At the PET-MAD-S 1.6 (machine-learned potential) level, Nb8AsP7 in #5 shows a frequency of the lowest Γ-point optical mode (negative values denote imaginary frequencies) of 111.6 1/cm.
According to CHGNet 0.3.0+D3(BJ) (machine-learned potential), Cd2Zn3O5 in R3m (-1.5% biaxial strain in the (10-10) plane) has an average volume per atom of 14 Å3/atom.
According to DFT-LDA, GeBi4Te7 in #164 (at 1 GPa) has an orientationally averaged effective hole mass (harmonic average) of 0.060 m₀.
At the DFT (PBE) level, Sr2HfZrO6 in #127 (+2.4% biaxial strain in the (001) plane) shows a conduction-band effective mass of 0.65 m₀.
According to revPBE, ScGaN2 in P3m1 has a calculated VBM–CBM gap of 2.1 eV.
According to DFT (PBE), CuInO2 in #160 (-0.75% uniaxial strain along [11-20]) has an average volume per atom of 14 Å3/atom. As measured, unstrained CuInO2 (R-3m) has a volume of 13.60 Å³/atom (diffraction).
At the DFT-LDA level, CoPtNi6 in Fm-3m (remark: doubtful: it includes the strain energy of another functional's geometry) shows a formation energy per atom of 0.0 eV atom⁻¹.
According to HSE03, In3AlP4 in I212121 (remark: doubtful: it includes the strain energy of another functional's geometry) has a relative energy vs. P-4m2 ordering of -5.755 meV per atom.
According to HSE06@PBE, Li2CdSiO4 in C2221 (+1% uniaxial strain along [001]) has a calculated lowest direct band-gap energy E_dir of 4.455 eV.
At the DFT-LDA level, ReSeO6 in #191 shows an a of 7.184 Å, a c of 7.503 Å, a crystallographic density Dx of 5.366 g/cm^3, a mean nearest-neighbor separation of 1.857 Å, a shortest O–neighbor distance in the first coordination shell of 1.824 Å and a maximum first-shell bond length around oxygen of 1.927 Å.
At the vdW-DF-cx level, Nb2CN in #123 shows a calculated VBM–CBM gap of 0.0 eV.
According to CHGNet 0.3.0 (machine-learned potential), MgSnO3 in #221 has a bulk modulus of 198 GPa.